Calculated properties

Task: estimate the N12 result for C2H8BrN (C2/m).
Answer: directionally averaged hole effective mass (harmonic mean) 2.234 m0

Task: estimate the AM05 result for CaPdO3 (P6_3mc).
Answer: directionally averaged hole effective mass (harmonic mean) 2.024 m0

Q: What does PBEsol give for beta-CuCNS (R3m) (+1.6% [11-20] uniaxial strain)?
A: The directionally averaged hole effective mass (harmonic mean) is 0.703 m0, the E(ε) − E(0) is 0.445 meV/atom and the stress along the uniaxial loading direction (positive for tension) is 0.611 GPa.

Q: What does rev-vdW-DF2 give for Lu2Se3 (R-3m)?
A: The directionally averaged hole effective mass (harmonic mean) is 0.565 m0 and the median optical excitation energy is 4.655 eV.

Task: estimate the r²SCAN result for C26H18Se2 (P-1) (remark: doubtful).
Answer: directionally averaged hole effective mass (harmonic mean) 3.898 m0

Task: estimate the PBEsol result for BaBi2ZrO6 (R3) (remark: doubtful).
Answer: directionally averaged hole effective mass (harmonic mean) 1.801 m0

Q: What does PBEsol give for Ga4AlAs5 (I-4) (biaxially strained by +1% in the (001) plane)?
A: The directionally averaged hole effective mass (harmonic mean) is 0.090 m0, the E(ε) − E(0) is 1.447 meV/atom and the average in-plane stress (σ_xx + σ_yy)/2 (tensile > 0) is 1.062 GPa.

Task: estimate the TASK result for CuGaSi2O6 (R3) (+2% biaxial (0001) strain at constant perpendicular cell length) (remark: doubtful).
Answer: directionally averaged hole effective mass (harmonic mean) 4.736 m0

Task: estimate the GLLB-SC result for Ge3Cl2Br4 (P-3m1) (biaxially strained by +3.6% in the (0001) plane).
Answer: directionally averaged hole effective mass (harmonic mean) 1.608 m0

Task: estimate the HSE06 result for Cs2Eu2AsSb (P4mm).
Answer: directionally averaged hole effective mass (harmonic mean) 1.045 m0 and maximum spin magnetic moment on a single atom 6.730 μB

Q: What does r²SCAN give for MgTiO3 (R32) (R32 atomic arrangement with 12% mixed pairs)?
A: The directionally averaged hole effective mass (harmonic mean) is 1.671 m0 and the total energy with respect to the R-3 configuration with 25% unlike-atom pairs is 188.2 meV/atom.

Q: What does LDA give for TlNbOBr4 (C2) (+1.6% biaxial (010) strain at constant perpendicular cell length)?
A: The directionally averaged hole effective mass (harmonic mean) is 0.576 m0.

Task: estimate the PBEsol result for MgHgGe2P4 (I-4) (+2.4% uniaxial strain along [001]).
Answer: directionally averaged hole effective mass (harmonic mean) 0.190 m0, median optical excitation energy 3.378 eV, E(ε) − E(0) 2.107 meV/atom and stress along the uniaxial loading direction (positive for tension) 1.355 GPa

Task: estimate the PBEsol result for NaCuZrS3 (Cmcm) (remark: doubtful).
Answer: directionally averaged hole effective mass (harmonic mean) 0.498 m0

Q: What does r²SCAN give for Cs3CrO8 (I-42m)?
A: The directionally averaged hole effective mass (harmonic mean) is 6.425 m0 and the maximum spin magnetic moment on a single atom is 1.317 μB.

Q: What does rev-vdW-DF2 give for InGa7Se7S (P3m1) (at 4.5 GPa)?
A: The directionally averaged hole effective mass (harmonic mean) is 0.193 m0.

Q: What does PBEsol give for Mg3Zn2Se2Te3 (Imm2) (remark: doubtful)?
A: The directionally averaged hole effective mass (harmonic mean) is 0.353 m0.

Q: What does AK13 give for Ga7AlTe2Se6 (P3m1) (-2% [1-100] uniaxial strain)?
A: The directionally averaged hole effective mass (harmonic mean) is 0.342 m0.

Task: estimate the PBEsol result for BaNiF6 (R-3m) (+4.5% biaxial (0001) strain at constant perpendicular cell length) (remark: doubtful).
Answer: directionally averaged hole effective mass (harmonic mean) 6.262 m0

Q: What does LDA give for Li4HF3 (Pm-3m) (+0.75% [111] uniaxial strain)?
A: The directionally averaged hole effective mass (harmonic mean) is 1.834 m0, the E(ε) − E(0) is -0.009 meV/atom and the stress along the uniaxial loading direction (positive for tension) is 1.067 GPa.

Q: What does r²SCAN give for tetragonal CaTiO3 perovskite (-0.75% [110] uniaxial strain) (remark: doubtful)?
A: The directionally averaged hole effective mass (harmonic mean) is 1.902 m0.

Task: estimate the LDA result for Sr2IrH5 (I4mm).
Answer: directionally averaged hole effective mass (harmonic mean) 1.100 m0, G_H 31.22 GPa, Young's modulus E in the Hill approximation 78.09 GPa, elastic constant C11 85.08 GPa and elastic constant C12 40.33 GPa

Task: estimate the PBEsol result for Ba2CdO3 (Pnma).
Answer: directionally averaged hole effective mass (harmonic mean) 1.817 m0

Task: estimate the mTASK result for Sr3Bi2O8 (R-3m).
Answer: directionally averaged hole effective mass (harmonic mean) 1.290 m0

Task: estimate the TASK result for 3R-WS2 (under +1.5% shear between [1-100] and [11-20]).
Answer: directionally averaged hole effective mass (harmonic mean) 0.683 m0
As measured, WS2 (single layer, P63/mmc) has a hole mass of 0.4 m_e (monolayer, film, 110 K, ARPES).

Q: What does PBEsol+D3(BJ) give for SO2 (Aea2) ([010] axis strained by +2%, remaining dimensions unchanged)?
A: The directionally averaged hole effective mass (harmonic mean) is 1.732 m0 and the stress along the uniaxial loading direction (positive for tension) is 0.616 GPa.

Q: What does PBEsol give for Cs6RbKAu4P4 (Cm)?
A: The directionally averaged hole effective mass (harmonic mean) is 1.085 m0.

Task: estimate the mBJ+SOC result for Na2SiMoN4 (I-4) (remark: doubtful).
Answer: directionally averaged hole effective mass (harmonic mean) 2.086 m0

Q: What does HSE06 give for monoclinic ZrO2 (P21/c) (+6.75% shear strain between [100] and [010]) (remark: doubtful)?
A: The directionally averaged hole effective mass (harmonic mean) is 2.507 m0.

Task: estimate the r²SCAN result for Bi12HfO20 (I23) (biaxially strained by +2.4% in the (001) plane).
Answer: directionally averaged hole effective mass (harmonic mean) 1.194 m0, E(ε) − E(0) 6.978 meV/atom and average in-plane stress (σ_xx + σ_yy)/2 (tensile > 0) 2.986 GPa

Q: What does vdW-DF-cx give for C3H9ISn (P21/m) (remark: doubtful)?
A: The directionally averaged hole effective mass (harmonic mean) is 3.594 m0.

Task: estimate the r²SCAN result for SrMoWS6 (C2/c) (remark: doubtful).
Answer: directionally averaged hole effective mass (harmonic mean) 0.639 m0